Simulation summary

1. calcio-olivine (calcium orthosilicate): HSE06+BSE refractive index at 589 nm with excitons 1.759 [observed: refractive index 1.654 (powder, at 589 nm, greatest principal value, petrographic microscope)]
2. cubic potassium tantalum oxide, uniaxial strain ε = +1.5% along [110]: HSE06+BSE refractive index at 589 nm with excitons 2.388 [observed: unstrained KTaO3 (cubic perovskite, Pm-3m): refractive index 2.24 (single crystal, paraelectric phase)]